Calculated properties

ordered HgS₀.₂₅Se₀.₇₅ (No. 8) by MACE-MPA-0 (machine-learned potential) => G_VRH 12.40 GPa, Young's modulus (Voigt–Reuss–Hill average) 33.80 GPa, Poisson's ratio (Voigt–Reuss–Hill average) 0.363, polycrystalline longitudinal sound velocity 2.793 km/s, aggregate shear-wave velocity V_S 1.295 km/s, Debye temperature Θ_D from the average sound velocity 139.6 K
4H diamond (carbon) (No. 194) by rev-vdW-DF2 => G_VRH 521.7 GPa, Young's modulus (Voigt–Reuss–Hill average) 1114 GPa, elastic constant C11 1160 GPa, elastic constant C12 93.34 GPa, elastic constant C13 32.06 GPa; vs measured: C (diamond, Fd-3m): shear modulus 535 GPa, Young's modulus 1100 GPa
ordered In₀.₅Sc₀.₅N (No. 156) by PET-MAD-S 1.6 (machine-learned potential) => G_VRH 46.72 GPa, Young's modulus (Voigt–Reuss–Hill average) 125.3 GPa, elastic constant C11 220.7 GPa, elastic constant C12 116.0 GPa, elastic constant C13 106.3 GPa, elastic constant C33 135.5 GPa
Pb3Sn2S2Se3 (R-3m) by PET-MAD-S 1.6 (machine-learned potential) => G_VRH 24.62 GPa, Young's modulus (Voigt–Reuss–Hill average) 63.57 GPa, elastic constant C11 82.12 GPa, elastic constant C12 29.62 GPa, elastic constant C13 40.48 GPa, elastic constant C33 71.21 GPa
GaAs (gallium(III) arsenide) (No. 166) by GFN1-xTB (tight binding) => G_VRH 25.55 GPa, Young's modulus (Voigt–Reuss–Hill average) 65.21 GPa, energy difference ΔE with respect to the zincblende phase 139.2 meV/atom, Poisson's ratio (Voigt–Reuss–Hill average) 0.276, empirical-model Hv 3.858 GPa, polycrystalline longitudinal sound velocity 4.185 km/s; vs measured: GaAs (F-43m): shear modulus 46.6 GPa, Young's modulus 117 GPa, Poisson's ratio 0.24, microindentation hardness 721 kgf/mm², longitudinal speed of sound 5.2 km/s (293 K)
CdMg₂Ba₃B₃O₉F₃ (No. 146) by SevenNet-0 (machine-learned potential) => G_VRH 24.94 GPa, Young's modulus (Voigt–Reuss–Hill average) 67.37 GPa, elastic constant C11 111.1 GPa, elastic constant C12 66.94 GPa, elastic constant C13 49.92 GPa, elastic constant C33 120.4 GPa
GaIn₂P₃ (No. 156) by GFN1-xTB (tight binding) => G_VRH 29.60 GPa, Young's modulus (Voigt–Reuss–Hill average) 77.85 GPa, elastic constant C11 111.5 GPa, elastic constant C12 48.95 GPa, elastic constant C13 45.59 GPa, elastic constant C33 129.2 GPa
Sr2Si (Fm-3m), on the lattice of Ca2Si by PBE => G_VRH 17.79 GPa, Young's modulus (Voigt–Reuss–Hill average) 48.34 GPa, elastic constant C11 87.73 GPa, elastic constant C12 41.36 GPa, elastic constant C44 14.89 GPa, Poisson's ratio (Voigt–Reuss–Hill average) 0.358
InAuCuZr₂ (No. 65) by MACE-MPA-0 (machine-learned potential) => G_VRH 32.97 GPa, Young's modulus (Voigt–Reuss–Hill average) 89.21 GPa
Hg2SSe (P3m1) by PET-OMAD-S (machine-learned potential) => G_VRH 13.65 GPa, Young's modulus (Voigt–Reuss–Hill average) 37.75 GPa, elastic constant C11 71.88 GPa, elastic constant C12 47.50 GPa, elastic constant C13 39.45 GPa, elastic constant C33 85.41 GPa
ordered Cd₀.₂₅Zn₀.₇₅O (No. 215) by LDA => G_VRH 28.91 GPa, Young's modulus (Voigt–Reuss–Hill average) 81.53 GPa, elastic constant C11 168.4 GPa, elastic constant C12 142.7 GPa, elastic constant C44 49.26 GPa
PtPd₃ (No. 221), fixed Fe₃Pt cell by SevenNet-l3i5 (machine-learned potential) => G_VRH 110.3 GPa, Young's modulus (Voigt–Reuss–Hill average) 304.7 GPa, elastic constant C11 493.2 GPa, elastic constant C12 396.3 GPa, elastic constant C44 189.3 GPa, Poisson's ratio (Voigt–Reuss–Hill average) 0.382